First-principles data

- YSc3Pd8Cu4 (Immm), uniaxially strained by -0.75% along [001]: PET-OMat-S (machine-learned potential) V/N 16 Å3/atom
- Ni3Fe (P63/mmc): r2SCAN-L V/N 11 Å3/atom; vs experiment: Ni3Fe (Pm-3m): volume 11.14 Å³/atom (diffraction)
- ordered Hf0.75Zr0.25O2 (I-42m), +1% isotropic strain within the (001) plane: DFT-PBEsol V/N 11 Å3/atom
- CdTiCl6 (R-3): DFT-PBEsol V/N 23 Å3/atom
- CrRh6Au (P4/mmm): DFT-PBEsol V/N 14 Å3/atom
- C5H6O2 (P21/c), at a pressure of 1.5 GPa: rVV10 (remark: doubtful: the cell isn't fully relaxed) V/N 8 Å3/atom; vs experiment: C5H6O2 (P21/c) at ambient pressure: volume 9.14 Å³/atom (163 K, diffraction)
- CrRuFeAl (F-43m): WC V/N 12 Å3/atom
- NbPd3Au5 (Imm2): DFT-r2SCAN V/N 17 Å3/atom
- IF5 (Cmc21), at a pressure of 3 GPa: PET-OMAD-S+D3(BJ) (machine-learned potential) V/N 14 Å3/atom; vs experiment: IF5 (C2/c) at ambient pressure: volume 15.91 Å³/atom (diffraction)
- YGaSnSi (P4/mmm): r2SCAN+SOC V/N 21 Å3/atom
- WRhNi2 (I4/mmm), -1.5% biaxial strain in the (100) plane: DFT-r2SCAN V/N 12 Å3/atom
- BaGa2HfO6 (P4/mmm): DFT-r2SCAN V/N 11 Å3/atom
- ZrTa2WC4 (C2/m): DFT-PBEsol V/N 11 Å3/atom
- Ti6O (P-31m), -3.6% isotropic strain within the (11-20) plane: DFT-HSE06 V/N 14 Å3/atom; vs experiment: unstrained Ti6O (P-31m): volume 15.43 Å³/atom (diffraction)
- Ta5Rh (Cmmm), uniaxially strained by +3% along [100]: r2SCAN+D3(BJ)-ATM V/N 17 Å3/atom
- FeAu2In (Pmmm), -1.5% uniaxial strain along [100]: PET-OMat-S (machine-learned potential) V/N 18 Å3/atom